Computed values

| Formula | Symmetry | System | experiment | Theory | Cell parameter a [Å] | Lattice parameter c [Å] | Calculated density [g/cm3] | Nearest-neighbor distance averaged over all atoms [Å] | Mean distance d_avg of the 16 nearest atoms from the Sr site [Å] |
|---|---|---|---|---|---|---|---|---|---|
| SrNi₂As₂ | I4/mmm | under 1.5 GPa pressure | SrNi2As2 (ThCr2Si2-type collapsed tetragonal, I4/mmm) at ambient pressure: a = 4.148, c = 10.231 Å (single crystal, 300 K, single-crystal XRD) | PBE | 4.159 | 10.28 | 6.628 | 2.554 | 3.286 |